First-principles data

formula & symmetry & case & method & result & expt. \\
\hline
anatase hafnium oxide & - & - & optB88-vdW & mean atomic volume 13.9 Å³/atom & HfO2 (P21/c): volume = 11.53 Å³/atom (diffraction) \\
RbAgHgS2 & I-4m2 & - & DFT-HSE06 & calculated electronic band gap 1.24 eV & - \\
Na2AlH5 & P4/mmm & +2.4% biaxial strain in the (110) plane & HSE06+BSE & optical transition energy (median) 5.386 eV & - \\
TiCoNi2Al4 & P4/mmm & - & r2SCAN+SOC & electronic DOS in a window of about ±0.2 eV centered on the Fermi energy 0.494 states/eV per atom & - \\